Calculations on L10 AlTi (-1% uniaxial strain along [110]) with DFT (PBEsol) yield an atomic volume of 15.7 Å³/atom.

With PET-MAD-S 1.6 (machine-learned potential), we obtain for rhombohedral GeMgN2 (space group R3m) a VRH shear modulus G of 81.10 GPa, a Young's modulus (Voigt–Reuss–Hill average) of 202.9 GPa, an elastic constant C11 of 272.7 GPa, an elastic constant C12 of 83.91 GPa, an elastic constant C13 of 47.69 GPa and an elastic constant C33 of 316.7 GPa.

Calculations on rhombohedral MgN2Si (space group R-3m) with PET-OMat-S (machine-learned potential) yield a mean phonon thermal conductivity κph at a temperature of 300 K of 40.80 W/(m K), a κ_lat ⊥ c at room temperature of 43.36 W/(m K), a κL along the c axis at room temperature of 35.67 W/(m K) and an average κL at room temperature (isotopically pure) of 43.48 W/(m K). Measurements on MgN2Si (Pna21) find a thermal conductivity of 23 W/(m K) (ceramic, 300 K) and a thermal conductivity of 23 W/(m K) (polycrystal, 300 K).

With r2SCAN meta-GGA, we obtain for cubic BBe2 (space group Fm-3m) (on the lattice of Be2C) an average DOS within approximately ±0.2 eV of the Fermi level of 0.210 states/eV per atom and a mean Fermi speed of 10.77 10⁵ m/s.